Task: estimate the PBE result for Hg3Zn2Te5 [Imm2].
Answer: theoretical E_g 0.00 eV

Q: What does PET-OMAD-S (machine-learned potential) give for a (100)-oriented orthorhombic OsB2 surface (5.7 Å thin film)?
A: The γ_surf is 2.68 J m-2.

Q: What does PBEsol give for Al4CO4 [Cmc21]?
A: The lattice parameter a is 5.762 angstrom, the b-axis lattice constant is 8.551 angstrom, the c lattice constant is 9.122 angstrom, the theoretical density is 2.718 g/cm³, the avg. NN distance r_NN is 1.806 angstrom and the mean bond length at the Al site for 4-fold coordination is 1.843 angstrom.
Experiment gives it a = 5.76, b = 8.537, c = 9.121 Å (diffraction, on the paper's own axes).

Task: estimate the SevenNet-0 (machine-learned potential) result for neutral V_Fe in FeNiB2 [No. 11] (32-atom supercell, elemental reference states).
Answer: E_form 1.18 eV

Task: estimate the PW91 result for the (100) surface of V2RuCoGe2 [Pmn21] (9.4 Å film).
Answer: theoretical E_g 0.00 eV

Task: estimate the r2SCAN result for a (11-20)-oriented WTiC2 surface [No. 187] (7.2 Å thin film).
Answer: γ_surf 2.41 J m-2

Task: estimate the PBEsol result for InGaAl4P6 [No. 8].
Answer: mean bond length at the Ga site for 4-fold coordination 2.372 angstrom and mean bond length at the In site for 4-fold coordination 2.519 angstrom

Q: What does r2SCAN give for Mn_Zn in ordered Cd0.5Zn0.5S0.5Se0.5 [No. 25] (+0.75% biaxial strain in the (100) plane ({100} in the parent tetragonal cell), 1/8 doping)?
A: The total spin magnetic moment of the cell is 5 Bohr magnetons and the max. atomic spin moment m_s is 4.162 Bohr magnetons.

Task: estimate the PET-OMat-S+D3(BJ) (machine-learned potential) result for SbSBr [No. 62].
Answer: atomic volume 26.1 Å³/atom
Measurements on it find a volume of 26.18 Å³/atom (diffraction).

Task: estimate the rSCAN result for C15 MgZn2 [Fd-3m] (remark: doubtful).
Answer: mean density of states in a window of roughly ±0.4 eV centred on E_F 0.266 states/eV per atom

Task: estimate the r2SCANh result for In_Ga (site 2 of 5) in Ga5AlAs6 [No. 156] (substitution level 1/15).
Answer: theoretical max. energy gap near E_F 1.387 eV and theoretical HOMO-LUMO energy gap ΔE_HL 1.387 eV

Task: estimate the PBE+D3(BJ) result for ordered W0.5Mo0.5S0.5Te1.25Se0.25 [No. 6].
Answer: formation energy -0.39 eV atom⁻¹